Computed values

[MS2] wurtzite ZnSe in P63mc, +1.5% biaxial strain in the (0001) plane: hole effective mass (harmonic mean over directions) = 0.293 mₑ, strain energy E_s = 3.797 meV/atom, mean in-plane normal stress in the tension-positive convention = 1.891 GPa [measured: unstrained ZnSe (F-43m): hole mass 0.6 m_e (density-of-states)]
[PBE] MoGeSi in Cmmm, no. 65, uniaxial strain ∥ [001]: +1.2%: mean atomic volume = 14.6 Å^3/atom
[LDA] PtS2 in P-3m1, +0.8% biaxial strain in the (0001) plane: minimum optical phonon frequency ω_min at the Γ point (imaginary modes negative) = 291.0 cm⁻¹
[PET-OMAD-S (machine-learned potential)] YScPb in I4/mmm, -2.25% biaxial strain in the (001) plane: strain energy E_s = 9.928 meV/atom, mean in-plane normal stress in the tension-positive convention = -2.751 GPa
[vdW-DF2] Ni₁₁Ge₂Te₄ in P4mm, no. 99, 2 GPa: mean density of states in a window of roughly ±0.4 eV centred on E_F = 0.704 states/eV per atom
[PBEsol] GaSbP2 in P-4m2: mean density of states in a window of roughly ±0.2 eV centred on E_F = 0.496 states/eV per atom, mean magnitude of the group velocity on the Fermi surface = 5.521 10⁵ m/s
[PET-OMat-S (machine-learned potential)] Al₃Sn in I4/mmm, no. 139: mean atomic volume = 19.7 Å^3/atom
[PBEsol] Sc₂InGaO₆ in R3, no. 146: calculated minimum vertical band gap = 3.378 eV
[PBE] 2H-copper(I) gallium oxide in P6₃/mmc, no. 194, ε_biax = +2% in the (0001) plane, all other strains zero (remark: without LO-TO splitting): maximum zone-center phonon frequency (no LO-TO splitting) = 690 cm⁻¹ [measured: unstrained CuGaO2 (rhombohedral delafossite, R-3m): highest zone-centre phonon 729 cm⁻¹ (Raman spectroscopy)]
[PET-MAD-S 1.6 (machine-learned potential)] CaZrRh₂In₁₀ in Pmmm, no. 47, uniaxial strain ∥ [001]: -1.2%: strain energy E_s = 1.010 meV/atom, σ (uniaxial, tension positive) = -1.173 GPa
[PBE] Mg₂SSe in P3m1, no. 156: ΔH_f = -1.34 eV per atom
[PBE] In₄Ga₄P₅As₃ in P1, no. 1: hole effective mass (harmonic mean over directions) = 0.071 mₑ, total energy with respect to the Cm configuration with 50% unlike-atom pairs = -2.359 meV/atom
[PET-OMAD-S (machine-learned potential)] Bi8Se3S in P3m1: minimum optical phonon frequency ω_min at the Γ point (imaginary modes negative) = 20.50 cm⁻¹
[SevenNet-l3i5 (machine-learned potential)] Pb₂Sn₂S₃Se in Cm, no. 8: Voigt–Reuss–Hill shear modulus = 10.53 GPa, Young's modulus (Voigt–Reuss–Hill average) = 28.80 GPa, isotropic Poisson ratio (VRH) = 0.367, longitudinal wave speed c_L in a polycrystal = 2.801 km/s, transverse elastic wave velocity in the polycrystal = 1.284 km/s, Debye temperature from elastic constants = 143.8 K
[PBE+D3] rock salt zinc monosulfide: ΔH_f = -0.62 eV per atom [measured: ZnS (phase not stated): formation enthalpy -202.9 kJ/mol (298 K)]
[B3LYP] PbZnS₂ in P3m1, no. 156: calculated E_g = 1.94 eV
[PET-OMat-S (machine-learned potential)] CuAu-ordered InGaSb₂: Voigt–Reuss–Hill shear modulus = 21.04 GPa, Young's modulus (Voigt–Reuss–Hill average) = 53.44 GPa, c11 = 70.69 GPa, c12 = 16.64 GPa, c13 = 29.49 GPa, c33 = 56.28 GPa
[LDA] Ga₂In₃N₄As in Imm2, no. 44: mean density of states in a window of roughly ±0.2 eV centred on E_F = 0.152 states/eV per atom
[PBEsol] HfWO₅ in Pm, no. 6, ε_biax = +1% in the (001) plane: longest center-to-vertex distance in the O coordination polyhedron = 2.151 Å, (001) out-of-plane strain = -0.387 %
[LAK] NbAs in I41md: mean atomic volume = 18.3 Å^3/atom [measured: volume 17.39 Å³/atom (diffraction)]
[LDA] Al₂PAs in P3m1, no. 156, +1.5% strain along the [112̄0] axis, no transverse cell relaxation: strain energy E_s = 2.209 meV/atom, σ (uniaxial, tension positive) = 2.194 GPa
[PET-OMat-S (machine-learned potential)] Ti2MnRh in P4/mmm: mean atomic volume = 14.0 Å^3/atom
[r2SCAN] PbVO₃ in P4mm, no. 99, ε_biax = +2.25% in the (001) plane, all other strains zero: net magnetic moment μ = 0.00 μ_B/atom
[LDA] Cr₂Fe₂C in P4/mmm, no. 123, uniaxial strain ∥ [001]: +2% (remark: doubtful: the average over energy may be far from the value at the Fermi level itself, and can even change the other way): mean density of states in a window of roughly ±0.2 eV centred on E_F = 0.898 states/eV per atom